First-principles data

| Formula | Space group | System | Theory | Remark | Result | expt. |
|---|---|---|---|---|---|---|
| In6TeSe2S3 | Cm | sheet, 1 layer | PBE+D3(BJ) | doubtful | electron affinity (EA) 4.59 eV | - |
| WS2 | - | neutral S vacancy in a sheet, 36-atom cell | PBEsol | - | valence band maximum below the vacuum level 5.71 eV | - |
| spinel ZnIn2O4 | - | neutral interstitial F (F_i), 28 atoms/cell | LDA | doubtful | total spin moment ms of the cell 0.356 μ_B; maximum local spin moment 0.068 μ_B | - |
| rhombohedral FeF3 | R-3c | substitutional O on the F site (O_F), 1 in every 24 substituted | LDA | not the ground state | substitution energy E_sub 2.02 eV | - |
| orthorhombic ZrTiSi4 | F222 | (110) surface, slab thickness = 4.3 Å | PBE | doubtful | vacuum work function 3.65 eV | - |
| tetragonal HfZrN2 | I4_1/amd | - | PBEsol | - | unit-cell edge length a 4.524 Å; lattice parameter c 9.043 Å | - |
| orthorhombic Mg6CuSb | Amm2 | neutral Cu-on-Sb antisite defect (Cu_Sb), 32 atoms/cell | r²SCAN | - | average outward displacement of the defect's nearest neighbors -0.194 Å; maximum host-atom displacement 0.404 Å | - |
| 3R-MoSSe | - | - | HSE06 | - | calculated energy band gap 1.21 eV | MoSSe (P3m1): optical gap = 1.68 eV (film, 1 layer, photoluminescence) |